formula	symmetry	measured	functional	cell volume per atom [Å³ per atom]
hexagonal tungstic oxide	P6/mmm, hexagonal	volume 14.99 Å³/atom (diffraction)	r2SCAN+U	14.9
rhombohedral Ba3Pb6As4S15	R3m, rhombohedral	-	r2SCAN+rVV10	26.6
trigonal Mg6RhGe2H6	P-3m1, trigonal	-	r2SCAN meta-GGA	13.4
SrTlGe	P3m1	-	r2SCAN meta-GGA	29.2